First-principles data

HfCoSi2 (Cmcm); AM05; calculated energy gap: 0.00 eV
ordered HfTi2Si0.5Ge0.5O8 (Immm); HSE06; calculated energy gap: 3.42 eV
ordered Hf0.25Zr0.5Ti0.25S2 (C222); r2SCAN; calculated energy gap: 0.35 eV
LaI3 (Cmcm), 2D sheet, layer count 3; HSE06+D3(BJ); calculated energy gap: 2.78 eV [experiment: bulk LaI3 (Cmcm): band gap = 3.3 eV]
LaTaN2O(110) slab (Pmc2_1), slab thickness = 9.9 Å; HISS; calculated energy gap: 3.32 eV [experiment: bulk LaTaN2O (perovskite): optical gap = 2.0 eV (powder, 298 K, diffuse reflectance onset)]
Rh5Co(10-10) slab (P-3m1), slab thickness = 9.2 Å; r2SCAN+rVV10; calculated energy gap: 0.00 eV
Mg3Y3Pt2Al(10-10) slab (P-62m), slab thickness = 6.4 Å; HISS+SOC; calculated energy gap: 0.00 eV
FeCo5Al4, film, in (110) orientation,, approximately 8 Å thick; PBEsol; calculated energy gap: 0.00 eV
Ag2HgSI2 (Cmc2_1); HSE06; calculated energy gap: 2.37 eV
ordered Mg0.25Cd0.75S0.75Se0.25(11-20) slab (P3m1), slab thickness = 10.4 Å; LDA; calculated energy gap: 1.61 eV
Al2BAs3(010) slab (Imm2), slab thickness = 5.7 Å; HSE06; calculated energy gap: 0.68 eV
Si5C3 (I-42m); LC-ωPBE; calculated energy gap: 5.50 eV